First-principles data

- PbGeSi (C2/m, #12): r²SCAN+rVV10 volume per atom 26.7 Å³/atom
- TiSn2Se6 (C2/m, #12), (001)-plane biaxial strain: -2%: rVV10 (remark: without LO-TO splitting) ω_max(Γ) 249 1/cm
- 3R-NbS2 (R3m): HSE06+D3(BJ) (remark: without LO-TO splitting) ω_max(Γ) 410 1/cm; vs expt.: highest zone-centre phonon = 450 cm⁻¹ (3-layer polytype, Raman spectroscopy)
- Ca2MgN2 (Cc, #9): r²SCAN+D4 average ε_∞ 5.968, n_avg (long-wavelength limit, mean over directions) 2.443
- Pd4InGaAl4 (C2/m), -3% uniaxial strain along [001], other dimensions held: r2SCAN (remark: without LO-TO splitting) ω_max(Γ) 347 1/cm
- AuCu3O2 (P2, #3): r2SCAN directionally averaged hole effective mass (harmonic mean) 0.422 m₀
- Cs2PbSb2 (Ibam, #72): PET-OMAD-S (machine-learned potential) formation energy from the elements -0.30 eV atom⁻¹
- SrSn5 (P6/mmm, #191): optB86b-vdW computed energy gap 0.00 eV
- Li2RhO2F (P-3m1, #164): PBEsol incompressibility 104 GPa
- β-Ga2O3 (C2/m), +2% uniaxial strain along [010], other dimensions held: GFN1-xTB (tight binding) E(ε) − E(0) 2.954 meV per atom, uniaxial stress σ (positive in tension) 4.153 GPa
- NaAuSnSe2 (P2/c, #13): OFR2 volume per atom 26.1 Å³/atom
- β-WB (Cmcm, #63), +1.2% [010] uniaxial strain: r2SCAN electronic density of states near the Fermi level (within about 0.2 eV) 0.382 states/eV per atom, average Fermi velocity 6.924 10⁵ m/s, E(ε) − E(0) 1.685 meV per atom, uniaxial stress σ (positive in tension) 4.196 GPa